* ZrCo<sub>6</sub>Ge<sub>3</sub>Si<sub>3</sub> (space group No. 187), +1.6% strain along [1-100], no Poisson relaxation: AM05 D(E) averaged from about 0.4 eV below to about 0.4 eV above E<sub>F</sub> 0.715 states/eV per atom
* AlBNAs (space group No. 187), lattice fixed to that of AlBNP: rVV10 calculated bandgap energy 0.57 eV
* wurtzite BAs: r²SCAN+rVV10 average volume per atom 13.6 Å³/atom; vs expt.: BAs (F-43m): volume 13.63 Å³/atom (diffraction)
* TiSn3Se8 (space group R-3m): WC D(E) averaged from about 0.4 eV below to about 0.4 eV above E<sub>F</sub> 0.452 states/eV per atom